Computed values

Task: estimate the DFT (PBEsol) result for Co3CuAl3 (R3m) (remark: doubtful).
Answer: lattice constant a 2.654 Å and lattice constant c 42.29 Å

Task: estimate the r2SCAN meta-GGA result for Ge-site Si in Ag<sub>2</sub>GeTe<sub>3</sub> (Cc) (1 in 6).
Answer: lattice constant a 7.600 Å, lattice constant b 13.54 Å, lattice constant c 7.602 Å, mean distance from the doped site to its 4 nearest neighbours 2.556 Å and change in volume per atom -0.531 %

Task: estimate the r2SCAN meta-GGA result for Ba<sub>2</sub>CuGa<sub>7</sub> (C222).
Answer: lattice constant a 6.349 Å, lattice constant b 6.362 Å and lattice constant c 10.78 Å

Task: estimate the HSE06 hybrid DFT result for K substituting for Cs in Cs2CdPb (Cmcm) (12.5% K).
Answer: lattice constant a 12.12 Å, lattice constant b 8.929 Å, lattice constant c 7.102 Å, mean distance from the doped site to its 15 nearest neighbours 4.348 Å and change in volume per atom -2.273 %

Task: estimate the r2SCAN meta-GGA result for Li<sub>18</sub>Th<sub>9</sub>As<sub>17</sub>Se (R3m).
Answer: lattice constant a 12.88 Å and lattice constant c 20.99 Å

Task: estimate the r2SCAN meta-GGA result for a 2D slab of MgAl<sub>2</sub>Se<sub>4</sub>.
Answer: lattice constant a 3.888 Å and height between the outermost atoms 9.554 Å

Q: What does r2SCAN meta-GGA give for Sn<sub>2</sub>Se<sub>3</sub> (R-3c)?
A: The lattice constant a is 7.004 Å, the lattice constant c is 19.65 Å, the density is 5.661 g/cm³, the mean distance to the nearest neighbour is 2.781 Å and the shortest distance between two atoms is 2.781 Å.

Q: What does r2SCAN meta-GGA give for Rh<sub>3</sub>Pt (Pm-3m)?
A: The lattice constant a is 3.835 Å.

Task: estimate the DFT (PBEsol) result for a (110)-oriented slab of RhCu<sub>4</sub>Al<sub>5</sub> (about 9 Å thick ({310} on the underlying cubic axes)).
Answer: lattice constant a 2.994 Å, lattice constant b 9.291 Å, mean distance to the nearest neighbour 2.501 Å and height between the outermost atoms 8.239 Å

Task: estimate the r2SCAN meta-GGA result for Sn-site Ga in ZrSn<sub>2</sub>PtS<sub>8</sub> (C2/m) (1 in 4).
Answer: lattice constant a 12.38 Å, lattice constant b 7.367 Å, lattice constant c 7.009 Å, mean distance from the doped site to its 6 nearest neighbours 2.480 Å and change in volume per atom -2.158 %

Q: What does r2SCAN meta-GGA give for HfTi<sub>2</sub>C<sub>2</sub> (R-3m)?
A: The lattice constant a is 3.163 Å, the lattice constant c is 22.76 Å, the density is 7.535 g/cm³, the mean distance to the nearest neighbour is 2.150 Å and the shortest distance between two atoms is 2.109 Å.

Q: What does r2SCAN meta-GGA give for Mo-site Nb in Cr3Si-type Mo<sub>3</sub>Pt (1 in 24)?
A: The lattice constant a is 4.993 Å, the mean distance from the doped site to its 14 nearest neighbours is 2.921 Å and the change in volume per atom is 0.513 %.

Task: estimate the r2SCAN meta-GGA result for ZrCuSn (P6<sub>3</sub>mc).
Answer: lattice constant a 4.449 Å and lattice constant c 6.571 Å

Task: estimate the r2SCAN meta-GGA result for Sc-site Hf in ScRhCu<sub>4</sub> (F-43m) (1 in 4).
Answer: lattice constant a 6.813 Å, mean distance from the doped site to its 16 nearest neighbours 2.846 Å and change in volume per atom -0.113 %

Q: What does DFT (PBEsol) give for FeCo<sub>5</sub>Pd<sub>2</sub> (P3m1)?
A: The lattice constant a is 2.565 Å, the lattice constant c is 16.47 Å, the density is 9.972 g/cm³, the mean distance to the nearest neighbour is 2.467 Å and the shortest distance between two atoms is 2.409 Å.

Q: What does r2SCAN meta-GGA give for Pd<sub>5</sub>SnGe (P4/mmm)?
A: The lattice constant a is 4.016 Å and the lattice constant c is 6.990 Å.

Q: What does r2SCAN meta-GGA give for Fe substituting for Ga in chalcopyrite CuGaSe2 (I-42d) (1 in 8)?
A: The lattice constant a is 5.605 Å, the lattice constant c is 11.09 Å, the mean distance from the doped site to its 4 nearest neighbours is 2.414 Å and the change in volume per atom is -0.225 %.

Task: estimate the r2SCAN meta-GGA result for Ti-site Nb (site 1 of 3) in Li<sub>4</sub>Ti<sub>5</sub>O<sub>12</sub> (C2/c) (1 in 10).
Answer: lattice constant a 8.365 Å, lattice constant b 8.371 Å, lattice constant c 13.23 Å, mean distance from the doped site to its 6 nearest neighbours 2.007 Å and change in volume per atom 1.126 %

Task: estimate the r2SCAN meta-GGA result for S-site As (site 5 of 6) in NaP<sub>2</sub>SbS<sub>6</sub> (P2<sub>1</sub>) (1 in 24).
Answer: lattice constant a 6.591 Å, lattice constant b 7.721 Å, lattice constant c 9.400 Å, mean distance from the doped site to its nearest neighbour 2.304 Å and change in volume per atom 0.705 %

Task: estimate the r2SCAN meta-GGA result for In-site Al in Na<sub>3</sub>Ca<sub>3</sub>InP<sub>4</sub> (P6<sub>3</sub>mc) (1 in 4).
Answer: lattice constant a 9.307 Å, lattice constant c 7.082 Å, mean distance from the doped site to its 4 nearest neighbours 2.392 Å and change in volume per atom -1.317 %

Task: estimate the r2SCAN meta-GGA result for Bi-site Sb (site 2 of 2) in Sr<sub>3</sub>BiO<sub>6</sub> (R-3) (1 in 4).
Answer: lattice constant a 10.07 Å, lattice constant c 11.79 Å, mean distance from the doped site to its 6 nearest neighbours 2.001 Å and change in volume per atom -1.185 %

Task: estimate the r2SCAN meta-GGA result for Hf<sub>4</sub>FeZn (P4/mmm) (remark: doubtful: a missing or small moment may come from starting with too little spin, or none).
Answer: lattice constant a 3.174 Å, lattice constant c 10.98 Å, density 12.53 g/cm³, mean distance to the nearest neighbour 2.816 Å and mean distance from Fe to its 8 nearest neighbours 2.734 Å

Q: What does r2SCAN meta-GGA give for K2LaReN4 (I-4)?
A: The lattice constant a is 6.190 Å, the lattice constant c is 8.394 Å, the density is 4.744 g/cm³, the mean distance to the nearest neighbour is 2.154 Å and the shortest distance between two atoms is 1.818 Å.

Task: estimate the r2SCAN meta-GGA result for Pt<sub>9</sub>In<sub>2</sub>Bi (P4/mmm).
Answer: lattice constant a 4.049 Å and lattice constant c 12.16 Å

Q: What does r2SCAN meta-GGA give for S-site P (site 1 of 2) in HgZnS<sub>2</sub> (Pna2<sub>1</sub>) (1 in 16)?
A: The lattice constant a is 6.862 Å, the lattice constant b is 7.990 Å, the lattice constant c is 6.572 Å, the mean distance from the doped site to its 4 nearest neighbours is 2.377 Å and the change in volume per atom is 0.001 %.

Q: What does HSE06 hybrid DFT give for In-site Tl in wolframite InTaO<sub>4</sub> (12.5% Tl)?
A: The lattice constant a is 4.851 Å, the lattice constant b is 5.812 Å, the lattice constant c is 5.172 Å, the mean distance from the doped site to its 6 nearest neighbours is 2.234 Å and the change in volume per atom is 0.688 %.

Q: What does r2SCAN meta-GGA give for Ba<sub>2</sub>Zn<sub>3</sub>TlSn<sub>4</sub> (P-4m2)?
A: The lattice constant a is 4.898 Å, the lattice constant c is 11.36 Å, the density is 7.004 g/cm³, the mean distance to the nearest neighbour is 2.959 Å and the mean distance from Tl to its 4 nearest neighbours is 2.927 Å.

Task: estimate the r2SCAN meta-GGA result for Zr6C2O (Pnnm).
Answer: lattice constant a 5.334 Å, lattice constant b 5.691 Å, lattice constant c 9.921 Å, density 6.478 g/cm³, mean distance to the nearest neighbour 2.289 Å and shortest distance between two atoms 2.267 Å

Q: What does DFT (PBEsol) give for UV<sub>2</sub>O<sub>6</sub> (P-31m)?
A: The lattice constant a is 4.927 Å, the lattice constant c is 4.808 Å, the density is 7.162 g/cm³, the mean distance to the nearest neighbour is 1.969 Å and the shortest distance between two atoms is 1.946 Å.
When it is measured, a = 4.986, c = 4.755 Å (diffraction).

Q: What does r2SCAN meta-GGA give for Ga-site Sn (site 4 of 4) in ScGa<sub>4</sub>Al<sub>3</sub>N<sub>8</sub> (Cm) (1 in 8)?
A: The lattice constant a is 11.82 Å, the lattice constant b is 3.220 Å, the lattice constant c is 11.14 Å, the mean distance from the doped site to its 4 nearest neighbours is 2.090 Å and the change in volume per atom is 3.037 %.

Task: estimate the r2SCAN meta-GGA result for Hf5NbRh4 (P4/mmm).
Answer: lattice constant a 3.306 Å, lattice constant c 16.19 Å, density 13.12 g/cm³, mean distance to the nearest neighbour 2.823 Å and shortest distance between two atoms 2.778 Å

Task: estimate the r2SCAN meta-GGA result for Sc<sub>2</sub>Rh<sub>5</sub>B<sub>2</sub>Si (P4/mbm).
Answer: lattice constant a 9.107 Å and lattice constant c 3.104 Å